DFT results

## CuFeCl4 (Cmmm)
PBE results
net moment: 0.72 μB/atom

## CoNi2O4 spinel (Fd-3m)
PBE+U results
net moment: 0.14 μB/atom

## praseodymium(III) nitride (Fm-3m), under biaxial strain of +0.5% in the (001) plane
r²SCAN results
net moment: 0.98 μB/atom

## rock-salt NdSe (Fm-3m)
PBE results
net moment: 1.85 μB/atom

## Sc2BiFeO6 (Cm), under biaxial strain of +1% in the (001) plane
PBE+U results
net moment: 0.50 μB/atom

## Li2Ni3C2 (Pbam)
PBE results
net moment: 0.00 μB/atom

## LiFeF3 (P213)
revPBE results
net moment: 0.80 μB/atom

## Fe2Pt3Ni3 (Cmmm), at a pressure of 20 GPa
PBE results
net moment: 1.16 μB/atom

## SrCrGe3O9 (Cc)
PBE+U results
net moment: 0.14 μB/atom

## NaCo5O3F5 (Cm), ε_[010] = -1.5%, uniaxial
PBE results
remark: not the ground state
net moment: 1.07 μB/atom

## calcite-type vanadium(III) borate (R-3c), under biaxial strain of +2.4% in the (0001) plane
r²SCAN results
net moment: 0.40 μB/atom
expt.: unstrained VBO3 (R-3c): net moment = 0.362 μB/atom (from static magnetisation)

## CoNi7Al8 (Pmmm), under biaxial strain of -0.5% in the (001) plane
PBEsol results
net moment: 0.03 μB/atom

## Al5Co2MnPtNi (Pm)
optB86b-vdW results
net moment: 0.09 μB/atom

## RuCo (P3m1), under biaxial strain of -2% in the (0001) plane
revPBE results
net moment: 0.53 μB/atom

## GeFe2O4 (Fd-3m), -0.75% biaxial strain in the (111) plane
PBEsol results
net moment: 1.14 μB/atom

## TiCo2Ta (P4/mmm), shear strain of +3.6% between the [001] and [110] directions
rSCAN results
net moment: 0.01 μB/atom

## Fe3CoB4 (Pm), ε_[001] = -2%, uniaxial
PBE results
net moment: 0.41 μB/atom

## dicobalt boride (I4/mcm)
r²SCAN results
net moment: 0.90 μB/atom
expt.: saturation moment per atom = 0.507 μB (printed per 3d atom)

## Hf2WTiO8 (Cmm2)
LDA results
net moment: 0.11 μB/atom

## CuMnSeTe (Cm)
PBEsol results
net moment: 0.00 μB/atom

## Mn2Ta2O7 (Fd-3m)
PBE results
remark: not the ground state
net moment: 0.91 μB/atom

## BaCrOF4 (Fdd2)
PBE+U results
net moment: 0.29 μB/atom

## MoVS4 (P-6m2)
r²SCAN results
net moment: 0.15 μB/atom

## WNi2Al (Fm-3m), lattice parameters set to TiNi2Al values
r²SCAN results
net moment: 0.00 μB/atom